mBJ predicts that kesterite copper zinc tin sulfide (+2% (001) biaxial strain) has a calculated lowest direct bandgap of 0.600 eV. DFT (r2SCAN) predicts that NbMo2 (space group P-3m1) (+3.6% (0001) biaxial strain) has an average volume per atom of 16.9 Å3/atom. DFT-PBE gives ordered In0.75Ga0.25P (space group Cm) a lattice parameter a of 15.32 angstrom, a lattice constant b of 4.124 angstrom, a c lattice constant of 7.147 angstrom, a crystal density of 4.469 g/cm3, a mean nearest-neighbor separation of 2.485 angstrom and a β angle of the conventional unit cell of 117.7 degrees. GFN1-xTB (tight binding) gives NbMoS4 (space group R3m) a c33 of 91.52 GPa and a c44 of 4.29 GPa. SevenNet-l3i5 (machine-learned potential) gives Ba2As2O5 (space group P21/c) an average volume per atom of 18.7 Å3/atom. DFT-PBE predicts that a freestanding sheet of molybdenum(IV) sulfide has a min. optical phonon freq. at Γ (imag. as negative) of 276.6 cm^-1. GLLB-SC gives alpha-gallium orthophosphate (+3.6% (0001) biaxial strain) a me* of 0.54 m_e. HSE06@PBE predicts that Zn2Hg2S3Se (space group Pmm2) (+1.6% uniaxial strain along [100], other dimensions held) has a calculated lowest direct bandgap of 1.108 eV. PBE+D3(BJ) gives InGa3Se3S (space group P3m1) a min. optical phonon freq. at Γ (imag. as negative) of 19.79 cm^-1. DFT (LDA) predicts that 1T-hafnium disulphide ((0001)-plane biaxial strain: +1%, cell clamped out of plane) has a calculated lowest direct bandgap of 1.645 eV. MS2 gives V6PN2 (space group P-31c) (remark: doubtful: it includes the strain energy of another functional's geometry) a relative energy vs. P312 ordering of 6.970 meV atom⁻¹. optB88-vdW+U predicts that MgZnGe2O6 (space group R3) (remark: doubtful) has a harmonic mean of the directional hole effective masses of 3.304 m_e. In experiments on Mn3GaC (Pm-3m), the volume is 11.83 Å³/atom (diffraction). DFT-PBE gives antiperovskite Mn3GaC (ferromagnetic) an average volume per atom of 11.1 Å3/atom. WC predicts that LaZnSn (space group Ima2) has a near-Fermi-level density of states (DOS, window half-width ≈ 0.2 eV) of 0.596 states/eV per atom. DFT-PBEsol predicts that InBGaAl2N5 (space group R3m) (remark: without LO-TO splitting) has a highest Γ-point phonon frequency of 1111 cm^-1. Measurements on unstrained BN (P63/mmc) find a volume of 9.04 Å³/atom (diffraction). r2SCAN+rVV10 gives h-boron nitride (space group P63/mmc) (-1.5% (0001) biaxial strain) an average volume per atom of 8.6 Å3/atom. DFT-PBE predicts that Co2NiSn2S2 (space group C2/m) has a minimum first-shell coordination distance d_min of Co of 2.182 angstrom and a d_max from Co to its first coordination shell of 2.182 angstrom. DFT (r2SCAN) gives Ga5AlAs6 (space group P3m1) a calculated electronic band gap of 1.06 eV. DFT (r2SCAN) gives B7N4P3 (space group R3m) (+1.5% (0001) biaxial strain) a calculated electronic band gap of 0.00 eV. DFT-PBE gives Li2Co3VO8 (space group R-3m) an average volume per atom of 9.4 Å3/atom. r2SCAN+rVV10 predicts that Ba2SrHf3O9 (space group P-3m1) (remark: doubtful) has a harmonic mean of the directional hole effective masses of 1.225 m_e. rev-vdW-DF2 predicts that PbGeP2 (space group R3m) has a lattice parameter a of 3.847 angstrom, a c lattice constant of 26.02 angstrom, a crystal density of 5.105 g/cm3, a mean nearest-neighbor separation of 2.425 angstrom, a minimum first-shell coordination distance d_min of Ge of 2.302 angstrom and a d_max from Ge to its first coordination shell of 2.438 angstrom. PET-OMat-S (machine-learned potential) gives Al3Ge2 (space group P4/mbm) a min. optical phonon freq. at Γ (imag. as negative) of 28.33 cm^-1. DFT-PBEsol gives La3YN (space group Pm-3m) (on the lattice of La3InN) a near-Fermi-level density of states (DOS, window half-width ≈ 0.2 eV) of 0.971 states/eV per atom.